When Sc4CuAg3 [Im-3m] is calculated with LDA, the polycrystalline transverse sound velocity is 2.320 km s⁻¹ and the Debye temperature from elastic constants is 296.4 K.
When triclinic YCuMo2O8 [P-1, no. 2] is calculated with r²SCAN, the polycrystalline transverse sound velocity is 2.972 km s⁻¹ and the Debye temperature from elastic constants is 423.0 K.
We ran HSE06 on NbNiIrPt [Pmmm] and found that its polycrystalline transverse sound velocity is 2.976 km s⁻¹ and its Debye temperature from elastic constants is 409.0 K.
When orthorhombic SnSi5 [Imm2, no. 44] is calculated with PBEsol, the polycrystalline transverse sound velocity is 3.997 km s⁻¹ and the Debye temperature from elastic constants is 470.3 K.
When CuAg3Ge2Se2Te4 [P1] is calculated with PET-OMat-S (machine-learned potential), the polycrystalline transverse sound velocity is 1.481 km s⁻¹ and the Debye temperature from elastic constants is 161.6 K.
When monoclinic Cd4Hg2S3TeSe2 [Cm, no. 8] is calculated with PBEsol, the polycrystalline transverse sound velocity is 1.551 km s⁻¹ and the Debye temperature from elastic constants is 172.5 K.
When Hf6Se5S [P-62m] is calculated with PET-MAD-S 1.6 (machine-learned potential), the polycrystalline transverse sound velocity is 2.662 km s⁻¹ and the Debye temperature from elastic constants is 330.7 K.
We ran PBEsol on dhcp Pd [P6_3/mmc, no. 194] and found that its polycrystalline transverse sound velocity is 2.016 km s⁻¹ and its Debye temperature from elastic constants is 277.4 K. Measurements on Pd (fcc, Fm-3m) find a transverse speed of sound of 1900 m/s. Measurements on Pd (phase not stated) find a Debye temperature of 274 K (low temperature limit).
When tetragonal BaEu4Cd [P4/mmm, no. 123] is calculated with PBEsol, the polycrystalline transverse sound velocity is 1.351 km s⁻¹ and the Debye temperature from elastic constants is 133.2 K.
When monoclinic Li2MgZrSe4 [P2/m, no. 10] is calculated with PBEsol, the polycrystalline transverse sound velocity is 2.548 km s⁻¹ and the Debye temperature from elastic constants is 310.1 K.
We ran PBEsol on orthorhombic La3Ti3Al2C2 [Fmmm, no. 69] and found that its polycrystalline transverse sound velocity is 3.063 km s⁻¹ and its Debye temperature from elastic constants is 372.6 K.
We ran PBEsol on triclinic ordered Hf0.25Ti0.75Se2 [P1, no. 1] and found that its polycrystalline transverse sound velocity is 2.196 km s⁻¹ and its Debye temperature from elastic constants is 265.6 K.
We ran SevenNet-l3i5 (machine-learned potential) on monoclinic Li2Mg2InGaO6 [C2, no. 5] and found that its polycrystalline transverse sound velocity is 4.142 km s⁻¹ and its Debye temperature from elastic constants is 637.6 K.
We ran PBEsol on triclinic Ba4Zn3HgAs4 [P1, no. 1] and found that its polycrystalline transverse sound velocity is 1.755 km s⁻¹ and its Debye temperature from elastic constants is 192.4 K.
We ran PBEsol on Mg2SiGeO6 [C2/m] and found that its polycrystalline transverse sound velocity is 4.479 km s⁻¹ and its Debye temperature from elastic constants is 724.0 K.
We ran PBEsol on LiCuInGaTe4 [I-4] and found that its polycrystalline transverse sound velocity is 1.735 km s⁻¹ and its Debye temperature from elastic constants is 187.7 K.
We ran PBEsol on L12 TiAl3 and found that its polycrystalline transverse sound velocity is 4.633 km s⁻¹ and its Debye temperature from elastic constants is 613.9 K. As measured, TiAl3 (I4/mmm) has a Debye temperature of 681 K (single crystal, 295 K, from elastic constants, ultrasonic velocities).
We ran PBEsol+D3(BJ) on orthorhombic CsNa2P [Pmmn, no. 59] and found that its polycrystalline transverse sound velocity is 1.823 km s⁻¹ and its Debye temperature from elastic constants is 197.1 K.
When monoclinic Cd4Zn2Se3STe2 [C2, no. 5] is calculated with MACE-MPA-0 (machine-learned potential), the polycrystalline transverse sound velocity is 1.736 km s⁻¹ and the Debye temperature from elastic constants is 188.1 K.
We ran PET-OMat-S (machine-learned potential) on orthorhombic Ba4Ag3AuAs2P2 [Imm2, no. 44] and found that its polycrystalline transverse sound velocity is 2.110 km s⁻¹ and its Debye temperature from elastic constants is 231.0 K.
We ran MACE-MPA-0 (machine-learned potential) on monoclinic Nb8AgPd3 [C2/m, no. 12] and found that its polycrystalline transverse sound velocity is 2.456 km s⁻¹ and its Debye temperature from elastic constants is 318.3 K.
When Ta2Pd [Fmmm] is calculated with HSE06, the polycrystalline transverse sound velocity is 1.939 km s⁻¹ and the Debye temperature from elastic constants is 254.6 K.
We ran PET-OMAD-S (machine-learned potential) on monoclinic SrCa3N2Br2 [Pm, no. 6] and found that its polycrystalline transverse sound velocity is 3.008 km s⁻¹ and its Debye temperature from elastic constants is 360.8 K.
When hexagonal ordered NaSe0.5S0.5 [P6_3mc, no. 186] is calculated with LDA, the polycrystalline transverse sound velocity is 2.222 km s⁻¹ and the Debye temperature from elastic constants is 264.3 K.
We ran MACE-MPA-0 (machine-learned potential) on Al2STeSe [Cc] and found that its polycrystalline transverse sound velocity is 2.339 km s⁻¹ and its Debye temperature from elastic constants is 256.0 K.
We ran BEEF-vdW on tetragonal InGa2P2As [I-4m2, no. 119] and found that its polycrystalline transverse sound velocity is 2.934 km s⁻¹ and its Debye temperature from elastic constants is 336.6 K.
We ran HSE06 on monoclinic BaTeF6 [C2/m, no. 12] (remark: doubtful) and found that its polycrystalline transverse sound velocity is 2.086 km s⁻¹ and its Debye temperature from elastic constants is 237.0 K.
When CaHAs [Pnma] is calculated with LDA, the polycrystalline transverse sound velocity is 2.761 km s⁻¹ and the Debye temperature from elastic constants is 349.8 K.
We ran PBEsol on Pb2CaMoO6 [C2/m] and found that its polycrystalline transverse sound velocity is 2.197 km s⁻¹ and its Debye temperature from elastic constants is 305.5 K.
When orthorhombic Ba4SbI4Cl [Immm, no. 71] is calculated with PBEsol, the polycrystalline transverse sound velocity is 1.402 km s⁻¹ and the Debye temperature from elastic constants is 132.3 K.
We ran PET-OMAD-S (machine-learned potential) on rhombohedral YGa3O6 [R3, no. 146] and found that its polycrystalline transverse sound velocity is 3.380 km s⁻¹ and its Debye temperature from elastic constants is 511.9 K.
When TaTiW8 [P-1] is calculated with EAM (force field), the polycrystalline transverse sound velocity is 2.737 km s⁻¹ and the Debye temperature from elastic constants is 359.0 K.